First-principles data

| compound | space group | system | method | remark | result | experiment |
|---|---|---|---|---|---|---|
| NbMo2O6 | P42/mnm | - | r2SCAN | - | largest atomic moment 0.95 μB; magnetisation 0.00 T; size of the spin polarisation at Fermi level 0.00 % | - |
| Zn4Te3Se | P-43m | - | DD-r²SCANH with spin-orbit coupling | - | calculated band gap 2.1 eV | - |
| SrGa2S4 | Fddd | - | HSEsol | - | volume 23 Å³ per atom | - |
| tellurobismuthite (Bi₂Te₃) | - | - | r²SCAN+rVV10 | - | calculated band gap 0.7 eV | band gap 0.13 eV (rhombohedral tetradymite, earlier experiments) |
| GeNb₂S₄ | Pmma, orthorhombic | - | r²SCAN+rVV10 | - | shear modulus 58 GPa; Young's modulus 142 GPa | - |
| Ir₂Mo₃Ru₂Zn₃ | C2/m, monoclinic | - | r2SCAN | - | density 12.43 g/cm³; cohesive energy 4.97 eV/atom; states at Fermi level 0.584 per eV per atom | - |
| Ba₃GeLa₂S₄ | Cm, monoclinic | - | r2SCAN | - | magnetic moment 0.0 μB per atom | - |
| AuGe₁₅Ta₄₈ | P1, triclinic | isolated Au impurity | r2SCAN | - | heat of solution of the dopant 0.49 eV; heat of solution of the dopant at saturation 0.95 eV; change of volume by one atom of the dopant 4.8 Å³; binding energy of the dopant with a vacancy 0.16 eV | - |
| NbPt5Si | P4/mmm | (111) surface | r²SCAN+rVV10 | - | work function 5.1 eV | - |
| Cs₈I₆Pd | P4/mmm, tetragonal | (100) face | r²SCAN+rVV10 | may be polar | surface energy 0.2 J/m² | - |
| spinel Li₂O₈Ti₃Zn | - | - | PBEsol | - | magnetic moment 0.0 μB per atom | - |
| Cu2WO4 | C2/c | - | r2SCAN | - | bulk modulus 64 GPa | - |
| Ga2TiO5 | Cmcm | (023) surface | r2SCAN | - | surface energy 1.0 J/m² | - |
| Ba5Hg3O | P4/mmm | (110) surface | r²SCAN+rVV10 | - | surface energy 0.5 J/m² | - |
| B₂O₇Zn₄ | F4₁32, cubic | (211) face | r2SCAN | - | surface energy 0.8 J/m² | - |
| NaCa4B3N6 | Im-3m | - | r²SCAN+rVV10 | - | magnetic moment 0.0 μB per atom | - |